DFT results

Within PBE+D3(BJ), AgO4I (I-42m, No. 121) (biaxial ε∥ = -1%, (001) plane) is found to have an εzz (z normal to the (001) plane) of 1.262 %.

PbCrSr2O6 (Fm-3m, No. 225) was studied in HSE06 hybrid DFT, where its calculated Eg equals 0.00 eV.

Within DFT (PBEsol), Y3Si6N11 (P4bm) (-0.75% biaxial strain in the (110) plane) is found to have a lattice parameter a of 9.865 Å, a c-axis lattice parameter of 4.810 Å, a theoretical density of 4.181 g/cm3, an avg. NN distance rNN of 1.809 Å, a shortest center-to-vertex distance in the Si coordination polyhedron of 1.667 Å and a longest Si–neighbour distance in the first coordination sphere of 1.747 Å.

Within GLLB-SC, Cd5PbS2Se4 (Cm, No. 8) (+1.5% uniaxial deformation along [010]) (remark: doubtful) is found to have a direction-averaged hole mass mh (harmonic mean) of 1.043 m_0.

Within revPBE, ordered Ba0.5Sr0.5TiO3 (Pm, No. 6) (-1.5% uniaxial deformation along [100]) is found to have a calculated lowest direct band-gap energy E_dir of 2.520 eV. In the lab, Ba0.5Sr0.5TiO3 (alloy, Pm-3m) shows a smallest direct gap of 3.96 eV (film, optical transmittance).

hexagonal MgCsCl3 (P6_3/mmc, No. 194) (+1.5% uniaxial deformation along [0001]) was studied in DFT (PBEsol), where its electron effective mass equals 0.38 m_0.

Within SevenNet-l3i5 (machine-learned potential), SnZrPbBaO6 (Pmm2, No. 25) is found to have a volume per atom of 14.9 Å³ per atom.

Within DFT (PBEsol), a sheet of RhO2 (+1% biaxial strain in its plane) is found to have a WF of 6.88 eV.

ReWS3Se (P3m1, No. 156) was studied in PBE+D3(BJ), where its formation enthalpy equals -0.59 eV per atom.

Within DFT (PBEsol), NbCrS2O10 (P4, No. 75) (+2% uniaxial deformation along [100]) is found to have a c-axis lattice parameter of 3.815 Å, a theoretical density of 3.800 g/cm3, an avg. NN distance rNN of 1.580 Å, a shortest center-to-vertex distance in the Nb coordination polyhedron of 1.897 Å, a longest Nb–neighbour distance in the first coordination sphere of 2.061 Å and a ⟨ε⊥⟩ of -0.137 %.

Within PBE0@PBE, ordered Ga0.5Al0.5N (P3m1, No. 156) is found to have a calculated lowest direct band-gap energy E_dir of 5.062 eV.

SbB5N6 (Amm2, No. 38) was studied in r²SCAN+rVV10, where its density of electronic states g(E) within roughly 0.4 eV on either side of the Fermi level equals 0.184 states/eV per atom.